Computed values

[DFT-PBE] Ge1 Pb1 (F4̄3m, No. 216), neutral v(Ge) defect, 32-atom cell: mean outward relaxation of the nearest neighbours around the defect = -0.454 Å, largest displacement of a host atom = 0.454 Å
[DFT-PBE] Si2 Ti1 Zr1(100) slab (Pmn2₁, No. 31), 7.5 Å film: surface formation energy = 1.83 J/m^2
[DFT-PBE] CdF2, (111) film, about 10 Å thick, with Br for the outermost F: E_vac − E_VBM = 7.12 eV
[SevenNet-l3i5 (machine-learned potential)] ZrRuP (P31m), Cu substituting for Ru, 1 in 9: substitution energy = 1.02 eV
[PBE+D4] Al2 As1 Ga1 Sb2 (P1, No. 1), neutral v(Al) defect (site 1 of 4), 24-atom cell: calculated electronic gap between occupied and empty levels = 0.000 eV
[PBE+D3] C4 Si1 Sn3 (P4̄3m, No. 215), neutral v(C) defect, 32-atom cell (remark: doubtful: the moment doesn't fit the electron count, so bands are partly filled on this k-mesh): total spin moment per cell = 1.037 Bohr magnetons, largest single-site spin moment (m_max) = 0.312 Bohr magnetons
[DFT-PBEsol] Br1 Nb1 Se1(001) slab (F4̄3m, No. 216), 15.5 Å film: nearest-neighbor distance averaged over all atoms = 2.575 Å, film thickness t from the outermost nuclear positions = 13.33 Å, min. internuclear distance = 2.444 Å
[DFT-PBEsol] C3 Ge2 Si3(110) slab (Fmm2, No. 42), 4.7 Å film: E_vac − E_VBM = 4.47 eV
[CHGNet 0.3.0 (machine-learned potential)] W(111) slab (Im3̄m, No. 229), 10.1 Å film: surface formation energy = 2.97 J/m^2 [lab value: W (Im-3m): mean surface energy 2.9 J/m²]
[DFT-r2SCAN] As1 B1 In2 P2 (I4̄m2, No. 119) (remark: doubtful: it includes the strain energy of another functional's geometry): E_f = -0.01 eV per atom
[SevenNet-l3i5 (machine-learned potential)] Cd1 In1 O4 Sc1 (R3m, No. 160), neutral Sc(Cd) defect, 49-atom cell, from the pure elements: formation energy = -5.48 eV
[DFT-PBE] InGaZnO4 (R3m), N substituting for O (next to 1 Ga and 3 Zn), 1 in 16: unit-cell parameter a = 3.358 Å, length of lattice vector c = 26.24 Å, average bond length at the dopant site (4 nearest neighbors) = 1.998 Å, change in average atomic volume = 0.207 %
[DFT-PBEsol] MoCo2B4, (001) film, about 12 Å thick, with Ni for the outermost Co: E_vac − E_F = 5.10 eV
[DFT-PBEsol] PbTe, sheet: calculated E_g = 1.14 eV
[DFT-PBE] Mo1 S4 W1 (Cm, No. 8), sheet, 1 layer: calculated E_g = 1.78 eV [lab value: Mo1 S4 W1 (alloy, P63/mmc): optical gap 1.87 eV (1 layer, reflectance contrast at room temperature)]
[revPBE] Cu2As (P4/nmm): average DOS within approximately ±0.2 eV of the Fermi level = 0.355 states/eV per atom